Ti2NbRuN4 (No. 187)
functional: hybrid DFT (HSE06)
ΔE_f: -0.85 eV/atom

CaCu6Ga2 (P4/mmm), on the lattice of CaCu6Si2
functional: BLYP
DOS within ~0.2 eV of E_F: 0.346 states/eV per atom

ZnCdSbN3 (No. 8)
functional: SevenNet-0+D3(BJ) (machine-learned potential)
G_H: 42.14 GPa
VRH-averaged elastic modulus E: 113.8 GPa
Poisson's ratio (Hill): 0.351
polycrystalline longitudinal sound velocity: 5.299 km s⁻¹
isotropic aggregate V_S: 2.540 km s⁻¹
elastic Debye temperature θ_D: 348.9 K

Na2SnMoN4 (No. 82)
functional: hybrid DFT (HSE06)
atomic volume: 15.5 Å³ per atom

NbZr2C2 (No. 71)
functional: hybrid DFT (HSE06)
B_0: 190 GPa

Ba2Sr4N3H3 (No. 12), (010) biaxial strain, ε = +0.5%
functional: PET-MAD-S 1.6 (machine-learned potential)
strain energy per atom: 0.245 meV/atom
half-trace of the in-plane stress tensor (compression negative): 0.365 GPa

LaAlSe2 (No. 8), at 1.5 gigapascals
functional: evGW0@r2SCAN
median optical excitation energy: 5.309 eV

Bi2Te3 (No. 12), at 2 gigapascals
functional: rev-vdW-DF2
cell parameter a: 15.49 Å
b-axis lattice constant: 4.296 Å
lattice parameter c: 9.632 Å
mass density: 8.315 g cm⁻³
mean NN distance: 2.992 Å
d_min(Bi–first shell): 2.975 Å
observed: Bi2Te3 (tellurobismuthite, Bi2Te2S type, R-3m) at ambient pressure: density = 7.862 g/cm³ (298 K, X-ray diffraction)

In2Ga3As5 (No. 8)
functional: hybrid DFT (HSE06)
ΔE_f: -0.42 eV/atom

rhombohedral LaFeO3
functional: hybrid DFT (HSE06)
maximum atom-resolved spin moment: 4.060 Bohr magnetons
observed: LaFeO3 (Pnma): ordered moment = 4.4 μB (for Fe, 110 K, neutron powder diffraction)

Ba2RuHgN (No. 123)
functional: DFT (LDA)
DOS within ~0.2 eV of E_F: 0.495 states/eV per atom

PNS2Cl6 (Immm)
functional: DFT (LDA)
hole conductivity effective mass (directional harmonic mean): 1.837 mₑ